We ran r²SCAN on L12 Cu₃Au (space group Pm-3m) and found that its average DOS within approximately ±0.2 eV of the Fermi level is 0.251 states/eV per atom. We ran GGA-PBEsol on Cr₂Hf (space group P6₃/mmc) and found that its average DOS within approximately ±0.4 eV of the Fermi level is 0.833 states/eV per atom. We ran r²SCAN on Al₂CuRu (space group P4/mmm) and found that its average DOS within approximately ±0.2 eV of the Fermi level is 0.357 states/eV per atom and its average electron speed at the Fermi level is 6.654 10⁵ m/s. We ran r²SCAN+rVV10 on Nb₅TaCN₅ (space group P3m1) and found that its computed energy gap is 0.00 eV. When CrCsP₂Te₇ (space group C2) (+1% [100] uniaxial strain) is calculated with GGA-PBE, the volume per atom is 40.3 A^3/atom. When VLaLiO₄ (space group P4/nmm) (nonmagnetic calculation) is calculated with GGA-PBE, the computed energy gap is 0.00 eV. We ran PET-OMat-S (machine-learned potential) on ordered Mo₀.₅W₀.₅Sb (space group P-3m1) and found that its ΔE_f is 0.53 eV/atom. When copper cobalt tin selenide (space group C2) is calculated with TPSS, the volume per atom is 23.0 A^3/atom. When Cu2CoSnSe4 (I-42m) is measured, the volume is 22.72 Å³/atom (diffraction). When Bi₂Y (space group Cmce) is calculated with GGA-PBE, the calculated density is 9.122 g/cc, the average nearest-neighbor distance is 3.158 Å, the unit cell dimension a is 6.418 Å, the b lattice parameter is 6.324 Å, the c-axis length is 18.19 Å and the average distance from the Y site to its 9 nearest neighbors is 3.363 Å. We ran PET-OMat-S (machine-learned potential) on cubic perovskite lead zirconate (under 2 GPa) and found that its wavenumber of the lowest-lying optical phonon at the Brillouin zone centre (negative if imaginary) is -128.1 cm⁻¹. When SrBaPCl (space group P4/mmm) is calculated with GGA-PBEsol, the average DOS within approximately ±0.2 eV of the Fermi level is 0.131 states/eV per atom, the isotropic shear modulus μ (Hill approximation) is 23.29 GPa, the Hill-averaged Young's modulus is 58.54 GPa, the elastic tensor component C11 is 68.34 GPa, the elastic tensor component C12 is 36.13 GPa and the elastic tensor component C13 is 10.61 GPa. When Ca2CdSnCl8 (space group P4mm) is calculated with PET-MAD-S 1.6+D3(BJ) (machine-learned potential), the volume per atom is 27.2 A^3/atom.